First-principles data

Compound	Symmetry	Case	experimental value	Method	Remark	Result
Au8InSn2	#12	ε_biax = -1.5% in the (001) plane	-	DFT (r2SCAN)	-	computed band gap 0.00 eV
Pd4CuNiIn6	I4/mmm	-	-	AM05	-	near-Fermi-level density of states (DOS, window half-width ≈ 0.4 eV) 0.316 states/eV per atom
Ta7Ni	I4/mmm	-	-	DFT (PBEsol)	doubtful: two programs disagree under PBEsol	index of refraction n for 589 nm light 2.815; extinction coefficient κ (λ = 589 nm) 4.295
CaMnAsH	P4/nmm	-	-	PET-OMat-S (machine-learned potential)	-	C44 48.26 GPa; Poisson's ratio (Hill) 0.265; speed of sound (longitudinal, polycrystalline) 4.899 km s⁻¹; vt (polycrystal) 2.770 km s⁻¹; Debye characteristic temperature from elastic data 368.7 K
Hf6RhPb2	#189	uniaxial strain ∥ [0001]: +2%	-	DFT (r2SCAN)	doubtful	strain energy per atom 2.362 meV per atom
Mg4ScSe5	#139	-	-	DFT (r2SCAN)	-	cell parameter a 3.855 Å; unit cell dimension c 27.61 Å; theoretical density 4.348 g/cm³; mean nearest-neighbor separation 2.726 Å
Ga8TeSe4S3	P3m1	-2.4% biaxial strain in the (0001) plane	-	HSE06+D3	-	computed smallest direct gap 1.076 eV
HgCd3Se2Te2	#156	-	-	PET-MAD-S 1.6+D3(BJ) (machine-learned potential)	-	bulk modulus B0 44 GPa
Au (gold)	#139	-	Au (Fm-3m): volume 16.96 Å³/atom (diffraction)	DFT-LDA	-	mean atomic volume 17.0 Å³ per atom
PuPt2	#227	-	-	SOGGA	-	C44 109.0 GPa; maximum local spin moment 5.083 μB; Poisson's ratio (Hill) 0.292; speed of sound (longitudinal, polycrystalline) 4.102 km s⁻¹; vt (polycrystal) 2.224 km s⁻¹; Debye characteristic temperature from elastic data 282.1 K
Fe2Ni7	#162	-	-	MACE-MPA-0 (machine-learned potential)	-	polycrystalline shear modulus in the Voigt-Reuss-Hill approximation 89.53 GPa; polycrystalline Young's modulus (Hill) 232.9 GPa; Poisson's ratio (Hill) 0.300; speed of sound (longitudinal, polycrystalline) 6.032 km s⁻¹; vt (polycrystal) 3.222 km s⁻¹; Debye characteristic temperature from elastic data 479.2 K
La3NbO7	Pnma	-	-	r2SCAN+SOC	-	harmonic average of the effective mass of holes over crystal directions 2.701 m₀